Computed values

* Mg3PBrI2 (space group Pm): rMGGAC (remark: doubtful) hole effective mass m$_{h}$* harmonically averaged over directions 0.761 m0
* Fe3Co4Ge (space group P4/mmm), at 4 GPa: PBEsol+SOC net magnetization 1.8 μB per atom
* GeO$_{6}$Sc$_{2}$Sn (space group No. 146): DFT (PBEsol) incompressibility 155 GPa
* AlAuSr$_{2}$ (space group No. 160): DFT (r2SCAN) volume per atom 36 Å³ per atom
* As$_{3}$BiS$_{6}$ (space group No. 11): rVV10 hole effective mass m$_{h}$* harmonically averaged over directions 0.890 m0
* CdMgTe$_{4}$Zn$_{2}$ (space group No. 82): DFT (r2SCAN) theoretical density 5.139 g cm⁻³, mean nearest-neighbour distance 2.695 Å, a 6.336 Å, length of lattice vector c 12.52 Å, avg. distance from Mg to its 4 NNs 2.794 Å, avg. distance from Cd to its 4 NNs 2.834 Å
* Si$_{2}$TiW (space group No. 31): SevenNet-0 (machine-learned potential) volume per atom 14 Å³ per atom
* Au$_{3}$In$_{2}$Sb$_{5}$ (space group No. 160): DFT-LDA DOS within ~0.2 eV of E$_{F}$ 0.607 states/eV per atom
* ordered GaP$_{0.5}$As$_{0.5}$ (space group No. 156), sheared by +2.25% between the [11$\bar{2}$0] and [1$\bar{1}$00] axes: hybrid DFT (HSE06) theoretical band-gap energy 1.5 eV; vs experiment: unstrained GaP0.5As0.5 (alloy, F-43m): band gap = 2.0 eV (300 K)
* K$_{3}$PbSe$_{3}$ (space group No. 12): DFT (PBEsol) CBM effective mass 0.39 m0
* Ga3BP4 (space group P-4m2): GFN1-xTB (tight binding) volume per atom 20 Å³ per atom
* Se$_{5}$Tl$_{2}$ (space group No. 87): DFT (PBEsol) (remark: doubtful) low-frequency dielectric constant 32